Simulation summary

Q: What does HSE06 give for ordered Hf2.5Zr0.5CP (space group Amm2) (+3% biaxial strain in the (100) plane)?
A: The cell volume per atom is 16.6 Å³/atom.

Task: estimate the LDA result for ordered MgS0.8Te0.2 (space group I-4).
Answer: cell volume per atom 24.2 Å³/atom

Q: What does r²SCAN give for GeSeSn2Te2 (space group P3m1) (-2% biaxial strain in the (0001) plane)?
A: The cell volume per atom is 29.3 Å³/atom.

Q: What does HSE06 give for wolframite-type NiMoO4 (space group P2/c) (-1% biaxial strain in the (001) plane)?
A: The cell volume per atom is 10.5 Å³/atom.

Q: What does LDA give for LiPd2Zn (space group Fm-3m)?
A: The cell volume per atom is 12.7 Å³/atom.

Q: What does PBEsol give for AsF6Na2Rb (space group Fm-3m)?
A: The cell volume per atom is 19.4 Å³/atom.

Task: estimate the CHGNet 0.3.0 (machine-learned potential) result for manganese(II) selenide (MnSe) (space group P63mc) (remark: not the ground state).
Answer: cell volume per atom 26.4 Å³/atom
In the lab, MnSe (P63mc) shows a volume of 24.70 Å³/atom (diffraction).

Q: What does BEEF-vdW give for Pd8Ga6SnGe (space group R3) (+0.5% biaxial strain in the (0001) plane)?
A: The cell volume per atom is 16.3 Å³/atom.